{"compound": "monticellite (calcium magnesium orthosilicate)", "space_group": "Pnma", "method": "r2SCAN meta-GGA", "theoretical direct band gap [eV]": 5.46}
{"compound": "CdO6Sr2W", "space_group": "R-3", "method": "HSE06 hybrid DFT", "theoretical direct band gap [eV]": 4.76}
{"compound": "AlH6Rb2Tl", "space_group": "Fm-3m", "method": "HSE06 hybrid DFT", "theoretical direct band gap [eV]": 2.69}
{"compound": "BiFO2Pb", "space_group": "Cm", "method": "r2SCAN meta-GGA", "theoretical direct band gap [eV]": 2.67}
{"compound": "lithium oxalate (Li2C2O4)", "space_group": "P-1", "method": "HSE06 hybrid DFT", "theoretical direct band gap [eV]": 5.39}
{"compound": "KBaLaI6", "space_group": "Fdd2", "method": "HSE06 hybrid DFT", "theoretical direct band gap [eV]": 4.62}
{"compound": "Cl7H3N2Si3", "space_group": "P1", "method": "HSE06 hybrid DFT", "theoretical direct band gap [eV]": 6.10}
{"compound": "BrCsI", "space_group": "I4/mmm", "method": "HSE06 hybrid DFT", "theoretical direct band gap [eV]": 2.83}
{"compound": "bismuth iodide (BiI3)", "space_group": "P63/mcm", "method": "HSE06 hybrid DFT", "theoretical direct band gap [eV]": 3.42, "lab value": "BiI3 (R-3): smallest direct gap = 1.96 eV (single crystal, spectroscopic ellipsometry)"}
{"compound": "F6PdTl2", "space_group": "P-3m1", "method": "HSE06 hybrid DFT", "theoretical direct band gap [eV]": 3.13}
{"compound": "I-copper tungsten sulfide", "method": "r2SCAN+rVV10", "theoretical direct band gap [eV]": 1.94}
{"compound": "Al2AsO6Sb", "space_group": "R3", "method": "HSE06 hybrid DFT", "theoretical direct band gap [eV]": 5.11}
{"compound": "Co2F12Na5", "space_group": "P-1", "method": "r2SCAN+U", "theoretical direct band gap [eV]": 0.88}
{"compound": "KErTe2", "space_group": "R-3m", "method": "HSE06 hybrid DFT", "remark": "4f levels left out", "theoretical direct band gap [eV]": 3.08}
{"compound": "barium chlorate (Ba(ClO3)2)", "space_group": "Fdd2", "method": "HSE06 hybrid DFT", "theoretical direct band gap [eV]": 7.24}
{"compound": "Cl7Cs3Sr2", "space_group": "I4/mmm", "method": "r2SCAN0", "theoretical direct band gap [eV]": 7.44, "calculated density [g/cm³]": 3.00, "energy above the convex hull of competing phases [meV atom⁻¹]": 13}
{"compound": "orthorhombic AIS", "method": "r2SCAN+rVV10", "theoretical direct band gap [eV]": 0.93, "lab value": "band gap = 1.98 eV (300 K, polarized electroreflectance)"}
{"compound": "BaF6Mg2", "space_group": "P63/mcm", "method": "HSE06 hybrid DFT", "theoretical direct band gap [eV]": 9.06}
{"compound": "lithium metasilicate (Li2SiO3)", "space_group": "C2/c", "method": "HSE06 hybrid DFT", "theoretical direct band gap [eV]": 7.64}
{"compound": "LuS2", "space_group": "P21/c", "method": "HSE06 hybrid DFT", "theoretical direct band gap [eV]": 2.24}
{"compound": "F4LuRb", "space_group": "R-3m", "method": "HSE06 hybrid DFT", "theoretical direct band gap [eV]": 8.93}
{"compound": "Ce2Cl3N", "space_group": "Ibam", "method": "r2SCAN meta-GGA", "theoretical direct band gap [eV]": 1.01}
{"compound": "FPSrZn", "space_group": "P4/nmm", "method": "HSE06 hybrid DFT", "theoretical direct band gap [eV]": 1.71}
{"compound": "KBPO4F", "space_group": "Cc", "method": "HSE06 hybrid DFT", "theoretical direct band gap [eV]": 8.17}
{"compound": "Li6Ge2O7", "space_group": "P-1", "method": "HSE06 hybrid DFT", "theoretical direct band gap [eV]": 5.33}
{"compound": "B2Li3O6Sc", "space_group": "P21/c", "method": "HSE06 hybrid DFT", "theoretical direct band gap [eV]": 6.77}
{"compound": "FeNaO6Pd2", "space_group": "C2/m", "method": "r2SCAN+U", "theoretical direct band gap [eV]": 0.92}
{"compound": "Al2AsCuSe2", "space_group": "I-4m2", "method": "HSE06 hybrid DFT", "theoretical direct band gap [eV]": 1.83}
{"compound": "HgTe4Tl2", "space_group": "I-4", "method": "HSE06 hybrid DFT", "theoretical direct band gap [eV]": 0.42}
{"compound": "Li2BeTeBr2", "space_group": "R3m", "method": "HSE06 hybrid DFT", "theoretical direct band gap [eV]": 3.71}
{"compound": "CoNi3O4", "space_group": "Pm-3m", "method": "HSE06 hybrid DFT", "theoretical direct band gap [eV]": 4.00}
{"compound": "AgBa2O6W", "space_group": "C2/m", "method": "r2SCAN meta-GGA", "theoretical direct band gap [eV]": 0.48}